Simulation summary

With r2SCAN, we obtain for PrMg12 [I4/mmm] a volumetric mass density of 2.32 g/cc, an E<sub>compound</sub> − E<sub>competing</sub> phases of -5 meV atom⁻¹ and a total DOS at the Fermi energy of 0.30 per eV per atom.

Calculations on Cs4S7 [P1] with r²SCAN+rVV10 yield a net magnetic moment μ of 0.00 μB/atom.

Calculations on YUO<sub>4</sub> [No. 123] with r2SCAN yield a volumetric mass density of 8.56 g/cc, an E<sub>compound</sub> − E<sub>competing</sub> phases of 17 meV atom⁻¹, a cohesive energy of 7.26 eV atom⁻¹ and a total DOS at the Fermi energy of 0.16 per eV per atom.

Calculations on La2NS [R-3m] with r2SCAN yield a volume per atom of 21.9 A^3/atom.

Calculations on La5P4Se [Immm] with r²SCAN+rVV10 yield a bulk modulus B of 78 GPa.

With rev-vdW-DF2, we obtain for Y2NBr2 [P-3m1] (no spin) a ΔH<sub>f</sub> of -1.86 eV atom⁻¹.

With r2SCAN, we obtain for KNa2CuO2 [I4mm] a volumetric mass density of 2.98 g/cc and a cohesive energy of 3.33 eV atom⁻¹.

Calculations on PbNbS<sub>2</sub> (0001) [No. 194] with r2SCAN yield a surface energy σ of 0.44 J m-2.

Calculations on Cu: the Cu(111) surface with 3 O added, structure f1dcc8 with PBEsol yield an energy change from the start of -3.02 eV.

Calculations on ThUGaAl<sub>3</sub> [No. 160] with PBE yield a ΔH<sub>f</sub> of -0.25 eV atom⁻¹.

With PBEsol, we obtain for a layer of GaInP<sub>2</sub> on +0%-strained GaInAs<sub>2</sub>, starting with the cation plane an absolute value of the barrier strain of 3.81 %.

Calculations on RuRh<sub>2</sub>Ge<sub>2</sub> [No. 164] with r2SCAN yield a ΔH<sub>f</sub> of -0.33 eV atom⁻¹.

Calculations on HfVCrGa<sub>4</sub> [No. 129] with r2SCAN yield a net magnetic moment μ of 0.13 μB/atom.

Calculations on Rh<sub>2</sub>InSn<sub>2</sub> [No. 164] with r2SCAN yield a volumetric mass density of 9.55 g/cc, an E<sub>compound</sub> − E<sub>competing</sub> phases of -3 meV atom⁻¹, a cohesive energy of 4.39 eV atom⁻¹ and a total DOS at the Fermi energy of 0.23 per eV per atom.

Calculations on K<sub>2</sub>PbCl<sub>6</sub> [No. 162] with r²SCAN+rVV10 yield a volume per atom of 33.4 A^3/atom.

Calculations on Hf<sub>2</sub>N<sub>2</sub>Te [No. 139] with r²SCAN+rVV10 yield a volumetric mass density of 10.04 g/cc, an E<sub>compound</sub> − E<sub>competing</sub> phases of 92 meV atom⁻¹ and a cohesive energy of 6.69 eV atom⁻¹.

Calculations on Y<sub>3</sub>Ni<sub>3</sub>Al<sub>3</sub>H [No. 174] with r2SCAN yield a volume per atom of 16.5 A^3/atom.

With TASK, we obtain for matlockite-type BaClF [No. 129] a calculated VBM–CBM gap of 7.50 eV.

Calculations on Cs<sub>3</sub>TlV<sub>2</sub>O<sub>6</sub>F<sub>2</sub> [No. 5] with HSE06 yield a calculated smallest valence-to-conduction band separation at the same k-point of 4.81 eV.

With RPBE, we obtain for Er<sub>2</sub>Rh<sub>2</sub>ZnGa<sub>3</sub> (100) [No. 8] (remark: on the first side of (100), nearest to Er and Rh) a RPBE dissociative adsorption energy of CH<sub>4</sub> (adjacent fragments) of 0.56 eV.

Calculations on La<sub>3</sub>SnCN [No. 99] with r2SCAN yield a volume per atom of 26.5 A^3/atom.

Calculations on ScGa [Cmcm] with PBE yield a volumetric mass density of 4.72 g/cc, an E<sub>compound</sub> − E<sub>competing</sub> phases of -16 meV atom⁻¹, a cohesive energy of 3.98 eV atom⁻¹ and a total DOS at the Fermi energy of 0.89 per eV per atom.

With r²SCAN, we obtain for GaSb, doped with 10^18.87 cm⁻³ Zn, grown at 400 °C with anion share 0.5 (remark: in holes, at the solubility limit) a log10 of the doping limit in cm⁻³ of 20.52.

With r²SCAN+rVV10, we obtain for the (001) surface of YOs2Si2 [I4/mmm] a work function Φ of 2.54 eV.

Calculations on α-Dy<sub>2</sub>S<sub>3</sub> with r2SCAN (remark: 4f moments left out) yield a net magnetic moment μ of 0.00 μB/atom.

With r2SCAN, we obtain for the (100) surface of CdSe [Fm-3m] a work function Φ of 5.15 eV.

With PBEsol, we obtain for Ru: the Ru(0001) surface with 1 C and 3 O added, structure fc623f an energy change from the start of -0.46 eV.

Calculations on YSiCl5 [C2/m] with r²SCAN+D4 yield a calculated VBM–CBM gap of 3.53 eV.

With r2SCAN, we obtain for PdS<sub>2</sub> [No. 58] a calculated VBM–CBM gap of 0.00 eV. When PdS2 (Pbca) is measured, the band gap is 0.7 eV.

With an optimally tuned hybrid with spin-orbit coupling, we obtain for La3SbSe3 [Cc] a calculated VBM–CBM gap of 1.20 eV.

With HSE06, we obtain for SrCeN<sub>2</sub> [No. 166] a calculated VBM–CBM gap of 2.05 eV.

Calculations on the H<sub>i</sub> defect in NiCuAl<sub>2</sub> [No. 225] with r2SCAN yield a H–host binding energy for a single guest atom of -1.10 eV, a change in cell volume induced by one extra hydrogen atom of 3.3 Å³ and a Δμ<sub>tot</sub> of the cell upon incorporation of a single H atom of 0.00 μB.